* CdS2Te3Zn4 [R3m]: HSE06 theoretical minimum direct band gap 1.333 eV
* AlGaN4Sc2 [P3m1]: r2SCAN theoretical minimum direct band gap 3.221 eV
* anti-K2NiF4-type Ca4OSb2: HSEsol theoretical minimum direct band gap 1.843 eV
* CaCs2MgP2 [P-4m2]: r²SCAN0 theoretical minimum direct band gap 3.167 eV
* CdHgMg2Te6Zn2 [P2]: r²SCAN+SOC theoretical minimum direct band gap 0.833 eV
* LaRbSe2 [P-3m1]: mBJ theoretical minimum direct band gap 3.013 eV
* AlGa2N5Sc2 [R3m]: PBEsol theoretical minimum direct band gap 1.357 eV
* ilmenite-type MgGeO3 [R-3], +1.5% biaxial strain in the (10-10) plane: ωB97X theoretical minimum direct band gap 11.03 eV; vs experiment: unstrained MgGeO3 (Pbca): optical gap = 5.68 eV (polycrystal, 295 K, diffuse reflectance)
* ordered Ga0.5Al0.5N [Pmn2_1], -4.5% biaxial strain in the (001) plane: r²SCAN+D3(BJ) theoretical minimum direct band gap 3.529 eV
* Cd2MgS2Se [I-4m2]: EV93 theoretical minimum direct band gap 2.091 eV
* AsIn5NP3 [Imm2], -1% uniaxial strain along [100]: HSE06 theoretical minimum direct band gap 0.484 eV
* ZnHfN2 [P3m1], at 5 GPa: PBEsol+SOC theoretical minimum direct band gap 2.579 eV